Computed values

Formula; Symmetry; System; Method; Remark; Result; measured
SrNiSO6; P312, no. 149; +1% biaxial strain parallel to (0001); HSE06; -; volume 11.5 Å³/atom; -
ordered In1.5Ga1.5Al2P3Bi2; Cm, no. 8; -; PET-OMat-S (machine-learned potential); -; volume 27.1 Å³/atom; -
barium gold hafnium telluride BaAu2HfTe4; I222, no. 23; -; r2SCAN; -; calculated smallest direct gap 1.535 eV; -
Sr4Ca4Mg3Ag intermetallic; P1, no. 1; at 4 GPa; PBEsol; doubtful: the cells may differ in a second way, such as a distortion that only some of them made, so their differences needn't come from the stated change; density of states within about 0.4 eV of the Fermi level 0.931 states/eV per atom; -
Pd; -; (111) biaxial strain, ε∥ = +1.5%, ε⊥ = 0; r2SCAN; -; "mean distance to the nearest neighbour 2.781 Å; shortest distance from Pd to its first shell of neighbours 2.781 Å; longest distance from Pd to its first shell of neighbours 2.809 Å"; -
Y3Co intermetallic; Cmcm, no. 63; -; r2SCAN; -; volume 26.3 Å³/atom; -
Al3B2Sb5; I-4m2, no. 119; -; rVV10; -; calculated smallest direct gap 0.201 eV; -
TeO2; C2/c, no. 15; -; rev-vdW-DF2; -; volume 15.6 Å³/atom; TeO2 (P41212): volume 14.66 Å³/atom (diffraction)
zirconium antimonide Zr5Sb4; P6_3/mcm, no. 193; -; PBEsol; -; density of states within about 0.4 eV of the Fermi level 0.590 states/eV per atom; -
K2MoOCl5; I4mm, no. 107; -3% [100] uniaxial strain; revTPSS; -; net magnetic moment 0.11 μB/atom; -
cesium sodium zinc fluoride Cs2NaZnF6; Fm-3m, no. 225; -1% biaxial strain parallel to (111); LDA; doubtful: the average over energy may be far from the value at the Fermi level itself, and can even change the other way; density of states within about 0.2 eV of the Fermi level 1.078 states/eV per atom; -
FrKMnF5; Pmmm; +3.6% shear strain between [001] and [100]; M05-2X; -; largest spin moment on one atom 3.739 μB; -